{"compound": "Na3WO4Cl", "space_group": "P4/nmm", "method": "SCAN", "lattice constant a [Å]": 7.419, "lattice constant c [Å]": 5.271, "experimental value": "a = 7.518, c = 5.36 Å (293 K, diffraction)"}